Formula	Symmetry	System	Functional	Remark	Result	experiment
Hg5SSeTe3	R3m	-	r2SCAN+SOC	doubtful: it includes the strain energy of another functional's geometry	energy of formation -0.22 eV per atom	-
monoclinic Ni3Sn4	C2/m	+2.4% shear deformation between [010] and [100]	PBEsol	-	computed band gap 0.00 eV	unstrained Ni3Sn4 (C2/m): band gap = 0 eV (metallic, no gap)
rhombohedral SrBi2ZrO6	R3	at 4 GPa	PBEsol	-	lowest optical phonon at the zone centre (negative if imaginary) 92.32 cm⁻¹; mean electronic relative permittivity 5.854; long-wavelength refractive index (mean over directions) 2.419; birefringence (extraordinary less ordinary index) -0.102	-
orthorhombic TiIrGeSi	Cmmm	-	PBEsol	without LO-TO splitting	top optical phonon 343 cm⁻¹	-
monoclinic MgZnPbSnS4	P2/m	ε_[010] = -1.2%, uniaxial	PBEsol	-	lowest optical phonon at the zone centre (negative if imaginary) 33.78 cm⁻¹	-
Ca8AgAu3	P422	-	PET-MAD-S 1.6 (machine-learned potential)	-	volume 29.8 Å³ per atom	-
rhombohedral CaHgO2	R-3m	ε_[11-20] = +4.5%, uniaxial	HSE06	-	computed smallest direct gap 4.276 eV; energy relative to the unstrained cell 7.621 meV/atom; uniaxial stress, positive in tension 3.208 GPa	-
trigonal TaTi2Co9	P-3m1	-	PBEsol+SOC	-	computed band gap 0.00 eV	-
orthorhombic ReRh2	Immm	-	PBEsol	-	bulk modulus 339 GPa	-
Ba3CaSn2Bi2	Fmmm	-	r2SCAN	doubtful: the cell and its end members may not have kept one structure	energy of mixing from Ca2SnBi and Ba2SnBi in the P4/mmm structure 42.60 meV/atom	-
tetragonal CdHgSe2	P4/mmm	-	r2SCAN	without LO-TO splitting	top optical phonon 160 cm⁻¹	-
2H-Si	-	+1% strain along [0001], no Poisson relaxation	modified Tersoff (force field)	-	energy relative to the unstrained cell 1.246 meV/atom; uniaxial stress, positive in tension 1.982 GPa	-
PbZn4Se2Te3	R3m	on the lattice of CdZn4Se2Te3	HSE06	without LO-TO splitting	top optical phonon 241 cm⁻¹	-
Sc3InGa2N6	Pmmm	-	PBEsol	-	shear modulus (Hill average) 133.5 GPa; Young's modulus (Hill average) 328.8 GPa; Poisson's ratio (Hill average) 0.232; longitudinal speed of sound in a polycrystal 7.988 km/s; transverse speed of sound in a polycrystal 4.722 km/s; elastic Debye temperature 701.6 K	-
monoclinic PbCd2Te3	Cc	-	r2SCAN	-	bulk modulus 25 GPa	-
MgNdPtGe2	I-4m2	-	PET-OMat-S (machine-learned potential)	-	lowest optical phonon at the zone centre (negative if imaginary) 69.21 cm⁻¹	-
orthorhombic Nb3Ru6InGa2	Immm	-	optB88-vdW	doubtful: it includes the strain energy of another functional's geometry	energy of mixing from NbRu2Ga and NbRu2In in the Fm-3m structure 8.244 meV/atom	-
C15 LaCo2	Fd-3m	-	SevenNet-0 (machine-learned potential)	-	lowest optical phonon at the zone centre (negative if imaginary) 78.55 cm⁻¹	-
rhombohedral Pt2Au3	R-3m	+2% (0001) biaxial strain	optB86b-vdW	-	density of states within about 0.2 eV of the Fermi level 0.493 states/eV per atom	-
HfSiO4	I41/amd	at 5 GPa	r2SCAN	-	lowest optical phonon at the zone centre (negative if imaginary) 129.8 cm⁻¹; mean lattice thermal conductivity at 300 K 23.10 W/(m K); lattice thermal conductivity across the c axis at 300 K 22.89 W/(m K); lattice thermal conductivity along the c axis at 300 K 23.51 W/(m K); mean lattice thermal conductivity at 300 K with a single isotope of each element 23.26 W/(m K)	HfSiO4 (I41/amd) at ambient pressure: thermal conductivity = 13.3 W/(m K) (polycrystal, 97.6% dense, 303 K, laser flash and hot disk), thermal conductivity = 11 W/(m K) (polycrystal, 295 K)
rhombohedral CaAu2Si	R-3m	-	HSE12s	-	volume 21.3 Å³ per atom	-
monoclinic HfSSe	P2_1/m	-	RPA@r2SCAN	-	energy of formation -1.66 eV per atom	-
RbNa2LaI6	R3	-	HLE17	doubtful	hole mass (harmonic mean over directions) 6.203 m_e	-
cubic Mg3ZnS4	P-43m	-	r2SCAN	-	volume 21.9 Å³ per atom	-
Zr2NbVN4	P3m1	-	HISS	-	computed band gap 0.00 eV	-
rhombohedral Hg4Se3Te	R3m	-	optB88-vdW	-	computed band gap 0.00 eV	-
monoclinic ZrS2	C2/m	-	HSE06	-	computed smallest direct gap 1.964 eV	-
tetragonal MgScHf	I4mm	-	PET-MAD-S 1.6 (machine-learned potential)	-	shear modulus (Hill average) 26.88 GPa; Young's modulus (Hill average) 69.34 GPa; elastic constant C11 107.1 GPa; elastic constant C12 7.79 GPa; elastic constant C13 48.43 GPa; elastic constant C33 72.86 GPa	-
hexagonal-diamond Ge	P63/mmc	started as lonsdaleite	PET-OMAD-S (machine-learned potential)	-	energy relative to the diamond structure 5.11 meV/atom	-
cubic MgGa5O8	F-43m	-	MACE-MPA-0 (machine-learned potential)	-	energy of formation -2.06 eV per atom	-
LaSc5N6	P-3m1	-	BEEF-vdW	-	energy of formation -1.71 eV per atom	-
trigonal In6PAs4Sb	P3m1	-	r2SCAN	without LO-TO splitting	top optical phonon 310 cm⁻¹	-